Calculations on SrMg2Au2Sn2 (R-3m) with HSE06 yield a volume of 24.0 Å3/atom.
With PET-OMat-S+D3(BJ) (machine-learned potential), we obtain for Zr2Sn2S5Se3 (P3m1) a bulk elastic modulus of 40 GPa.
Calculations on Cu2HgIn2Se5 (Cm) with SG4 yield a volume of 25.0 Å3/atom.
Calculations on YB6 (Pm-3m) (-1% biaxial strain in the (110) plane) with PET-OMat-S (machine-learned potential) yield a volume of 9.7 Å3/atom.
Calculations on thortveitite-type Sc2Si2O7 (at a pressure of 5 GPa) with PET-MAD-S 1.6 (machine-learned potential) yield a volume of 11.2 Å3/atom. In the lab, Sc2Si2O7 (C2/m) at ambient pressure shows a volume of 11.47 Å³/atom (diffraction).
With PBEsol+DMFT, we obtain for RuIrO4 (Cmmm) (+3% [010] uniaxial strain, lateral dimensions fixed) a largest long-lived d-shell local moment in the paramagnetic state of 0.414 μB, a largest instantaneous d-electron local moment of 1.530 μB and an effective mass enhancement of 1.300.
With B3PW91, we obtain for LiBa4Bi3O12 (Im-3m) (+2% uniaxial strain along [111]) a calculated smallest valence-to-conduction band gap at the same k-point of 2.329 eV.
Calculations on HfRuFeGe (F-43m) with rev-vdW-DF2 yield a formation energy from the elements of -0.50 eV per atom.
With SevenNet-l3i5 (machine-learned potential), we obtain for AgCuSnTe3 (P21/m) a formation energy from the elements of -0.09 eV per atom.
With PET-MAD-S 1.6 (machine-learned potential), we obtain for Mo10Si6C (P-31m) a volume of 13.7 Å3/atom.
Calculations on Rb2AgNbO4 (I-42m) (using the Rb2KNbO4 cell parameters) with HSE06 yield a calculated band gap of 3.25 eV.
With HSE06, we obtain for Ti4MoSe8 (C2/m) a maximum spin magnetic moment on a single atom of 1.909 μB.